Within GW (G0W0@r2SCAN), GaAl3N4 (Pm) (start: r²SCAN) is found to have a theoretical band gap of 5.5 eV. In the lab, GaAl3N4 (alloy, P63mc) shows a band gap of 5.2 eV (film, doped, 295 K, photoluminescence).
Within r2SCANh, LaBi7Ti16O44 (P1, No. 1) is found to have a volume of 12 Å³ per atom.